Calculated properties

When tugarinovite (MoO₂) is calculated with rVV10, the lattice parameter a is 5.610 Å, the unit-cell parameter b is 4.919 Å, the length of lattice vector c is 5.703 Å and the lattice angle β is 119.81 degrees. In the lab, it shows a = 4.86, c = 2.79 Å (distorted rutile, rutile-type subcell of distorted form, on the paper's own axes).
When kagome FeGe is calculated with r²SCAN, the mean atomic volume is 14.7 Å³/atom. Experimentally, FeGe (P213) has a volume of 12.89 Å³/atom (diffraction).